Simulation summary

LCBOP (force field) predicts that C (space group Fd-3m, no. 227) ([001] axis strained uniaxially by -2%) has a volume per atom of 5.6 Å3/atom. As measured, unstrained C (Fd-3m) has a volume of 5.67 Å³/atom (323 K, diffraction). r²SCAN predicts that wurtzite InN (space group P63mc) has a volume per atom of 15.6 Å3/atom. In the lab, it shows a volume of 15.39 Å³/atom (diffraction). revPBE+D3 gives InAlPAs (space group R3m, no. 160) a volume per atom of 24.3 Å3/atom. GGA-PBE gives Sc2InGaO6 (space group Cm, no. 8) a volume per atom of 12.5 Å3/atom. PBE+D3(BJ) predicts that CuGaO2 (space group P4mm, no. 99) has a volume per atom of 12.3 Å3/atom. In the lab, CuGaO2 (R-3m) shows a volume of 11.32 Å³/atom (diffraction). LDA predicts that Ni3Sn2Sb2 (space group C2/m, no. 12) ([001] axis strained uniaxially by -1.5%) has a volume per atom of 17.2 Å3/atom. EAM (force field) predicts that MoCo2 (space group Fd-3m) (+1.2% biaxial strain in the (001) plane) has a volume per atom of 13.2 Å3/atom. revPBE predicts that WTiO4 (space group Cmmm, no. 65) (ε_biax = +2% in the (010) plane) has a volume per atom of 11.6 Å3/atom. GFN1-xTB (tight binding) gives Ti2VCN2 (space group C2/m, no. 12) (ε_biax = -0.5% in the (100) plane) a volume per atom of 8.6 Å3/atom. PET-OMat-S (machine-learned potential) predicts that CrFePd2P2 (space group P-62m, no. 189) has a volume per atom of 13.8 Å3/atom. MACE-MPA-0 (machine-learned potential) gives In3AlAs4 (space group P3m1, no. 156) a volume per atom of 28.0 Å3/atom. rev-vdW-DF2 gives NiPS3 (space group C2/m, no. 12) a volume per atom of 18.1 Å3/atom. PET-OMat-S (machine-learned potential) gives HfZr3O8 (space group Pmm2, no. 25) a volume per atom of 21.3 Å3/atom. GGA-PBE predicts that NbWO4 (space group P21/c) (at 6 GPa) has a volume per atom of 10.5 Å3/atom. MACE-MPA-0 (machine-learned potential) gives Sn5Ge3Pb4 (space group P3m1, no. 156) a volume per atom of 34.7 Å3/atom. GGA-PBEsol gives Sr2ZrRuO6 (space group I4/m) (+1.2% uniaxial strain along [100]) a volume per atom of 12.9 Å3/atom.